DFT results

r²SCAN predicts that Sc3RuZn8 (P3m1, #156) has a ratio of absorption cross-section to particle volume for a small sphere suspended in water at wavelengths of 400 to 700 nm of 14 μm²/μm³ and a ratio of absorption cross-section to particle volume for a small sphere suspended in water at wavelengths of 700 to 1350 nm of 5.4 μm²/μm³.
r2SCAN+rVV10 predicts that C12H18N4 (P2_1/c, #14) has a G of 4.9 GPa, a Young's modulus (Y) of 12.8 GPa, a Poisson ratio (ν) of 0.32, a theoretical density of 1.27 g/cm3, a bulk modulus of 11.1 GPa and a universal anisotropy index (5G_V/GR + KV/KR − 6) of 3.1.
r²SCAN predicts that Hf2ZrSnN (Cmcm, #63) has a Fermi-level density of states g(EF) in the presence of SOC of 0.45 per eV per atom.
r²SCAN predicts that ZrPtIn (P-62c, #190) has a calculated band-gap energy (incl. SOC) of 0.00 eV.
r²SCAN gives Hf4MoPd (P4/mmm) a Fermi-level density of states g(EF) in the presence of SOC of 1.11 per eV per atom.
r²SCAN gives Mg4Ni (I4/m) a stiffness matrix element C11 of 87.2 GPa, a stiffness matrix element C12 of 18.1 GPa, a stiffness matrix element C13 of 38.8 GPa, a stiffness matrix element C33 of 102 GPa, a stiffness matrix element C44 of 54.2 GPa and a stiffness matrix element C66 of 32.4 GPa.
r2SCAN+U predicts that Sr2NiUO6 (P21/c) has a maximum local spin magnetic moment μ_spin within a sphere of 1.69 μ_B, a mean spin splitting ⟨ΔEs⟩ of the filled bands (topmost 1 eV) of 0.014 eV, an avg. spin splitting (CBM to CBM + 1 eV) of 0.004 eV and an E(best non-AM order) − E(best AM order) of -0.1 meV per magnetic atom.
r²SCAN predicts that Ta3Ni4Si4 (Immm, #71) has a real part of the dielectric function at 633 nm of 9.0 and an imaginary part of the dielectric function at 633 nm of 19.
r²SCAN gives V6Ga5 (P6_3/mmc, #194) an average Bader volume per V atom of 11.8 Å3 and an average Bader volume per Ga atom of 17.4 Å3.
r2SCAN+U gives NiV2O6 (P4_2/mnm, #136) an unsigned quadrupole coupling constant (QCC) of V of 3.86 MHz and a highest NQR transition frequency for V of 0.811 MHz.
r²SCAN gives AgAuZn (P6_3/mmc, #194) (remark: metallic, and in good metals electrons carry most of the heat) a bulk-to-shear modulus ratio of 4.37, a longitudinal wave velocity of 3.52 km/s, a shear wave velocity of 1.47 km/s, an average sound speed v_avg of 1.67 km/s, a Debye temperature (ΘD) of 195 K and a κ_min of 0.56 W/m·K.
r2SCAN+rVV10 gives Rb2NaNpSe4 (P2/m) an effective mass of electrons of 5.10 m0.
r²SCAN predicts that MgNi2Sn (P63/mmc) has a R(450 nm) of 41 %, a R(550 nm) of 36 %, a R(633 nm) of 35 % and a R(650 nm) of 35 %.
HSE gives C14H10Cl2Fe2O4Si (C2/c) a calculated E_gap of 4.39 eV.
r²SCAN predicts that Y5Ir2In (I4/mcm, #140) has a total spin moment (SOC included) of 0.42 μB per formula unit.
r²SCAN predicts that La2Mg3Ag2 (C2/m, #12) has a real part of the dielectric function at 633 nm of -10 and an imaginary part of the dielectric function at 633 nm of 15.
r²SCAN gives Ta4Nb4Tc (I4/mmm, #139) a Fermi-level density of states g(EF) in the presence of SOC of 1.09 per eV per atom.
r²SCAN gives ScAu2In (Fm-3m, #225) an average volume per atom of 19.1 Å^3/atom. In experiments on it, the volume is 18.73 Å³/atom (diffraction).
r2SCAN+rVV10 predicts that La2InGaTe5 (Cmc2_1, #36) has an average Bader volume per La atom of 24.0 Å3, an average Bader volume per In atom of 24.2 Å3, an average Bader volume per Ga atom of 17.7 Å3 and an average Bader volume per Te atom of 39.2 Å3.
r2SCAN+rVV10 shifted to the HSE06 gap gives H3O2 (C2/c, #15) a direct-transition absorption onset at α = 1 × 10⁴ cm⁻¹ of 6.73 eV, a calculated absorption onset relative to the band gap of 0.43 eV, a direct-transition absorption onset at α = 10 × 10⁴ cm⁻¹ of 9.36 eV, a 589 nm absorption coefficient due to k-conserving transitions of 0.00 per μm and an ideal PCE at 0.5 μm absorber thickness (direct transitions only) of 0.0 %.
r²SCAN gives SrCoIrP2 (I-4m2, #119) a product of resistivity and electron mean free path along the least favourable axis of 15.4 ×10⁻¹⁶ Ω m².
r²SCAN predicts that Li3NpS4 (P2/c, #13) has a stiffness matrix element C44 of 22.5 GPa, a stiffness matrix element C55 of 21.7 GPa, a stiffness matrix element C66 of 21.7 GPa, a stiffness matrix element C15 of 4.7 GPa, a stiffness matrix element C25 of -5.1 GPa and a stiffness matrix element C35 of -3.1 GPa.
r2SCAN+U+rVV10 gives RbV4Cl11 (Pmma) a total magnetic moment per atom of 0.62 μB per atom.
r²SCAN gives HgSiF6 (R-3) a Hg 5d PDOS per atom integrated over occupied states of 10, a barycentre of the filled part of the Hg 5d band referenced to the valence band edge Ev of -3.13 eV, a Si 3p PDOS per atom integrated over occupied states of 0.6, a barycentre of the filled part of the Si 3p band referenced to the valence band edge Ev of -4.55 eV, a F 2p PDOS per atom integrated over occupied states of 5.7 and a barycentre of the filled part of the F 2p band referenced to the valence band edge Ev of -2.48 eV.
r²SCAN gives Sc4PdCu2Ag (R-3m, #166) a plasma frequency of 4.89 eV, a root-mean-square Fermi velocity of 5.05 ×10⁵ m/s, a product of resistivity and mean free path of 10.9 ×10⁻¹⁶ Ω m², a lowest Drude plasma frequency of 4.84 eV, a largest principal plasma frequency of 4.92 eV and a resistivity × MFP along the best axis of 10.8 ×10⁻¹⁶ Ω m².
r²SCAN predicts that ordered Mg0.2Zn0.8Pt (P4/mmm, #123) has an average volume per atom of 14.4 Å^3/atom.
r²SCAN predicts that MgNiRh2N (P4/mmm) has a product of resistivity and electron mean free path along the least favourable axis of 12.5 ×10⁻¹⁶ Ω m² and a charge-current spin polarization Pj of 21 %.
r2SCAN+rVV10 predicts that h-GaTe has a mean atoms-in-molecules (AIM) charge on Ga of 0.49 e and a mean atoms-in-molecules (AIM) charge on Te of -0.49 e.
r²SCAN predicts that Na2UO3(IO3)4 (C2) has a calculated smallest direct gap including spin–orbit coupling (SOC) of 2.45 eV.
r2SCAN+rVV10 gives KYb(C2O4)2·4H2O (C2/c, #15) a K 3p PDOS per atom integrated over occupied states of 6.0, a barycentre of the filled part of the K 3p band referenced to the valence band edge Ev of -10.41 eV, an Yb 5d PDOS per atom integrated over occupied states of 1.1, a barycentre of the filled part of the Yb 5d band referenced to the valence band edge Ev of -4.50 eV, an Yb 4f PDOS per atom integrated over occupied states of 13 and a barycentre of the filled part of the Yb 4f band referenced to the valence band edge Ev of -1.22 eV.
r2SCAN+rVV10 predicts that Mg2CdSe3 (Cc) has a pressure derivative of the band gap of 73.0 meV/GPa, a calculated volumetric deformation potential of the energy gap of -3.77 eV, a calculated derivative of the smallest direct gap with respect to ln V of -3.77 eV and a bulk modulus of 51.7 GPa.
r²SCAN gives La2PdCu2 (C2/m, #12) an interband contribution to ε2 at 3 eV of 11 and an interband contribution to ε2 at 5 eV of 6.0.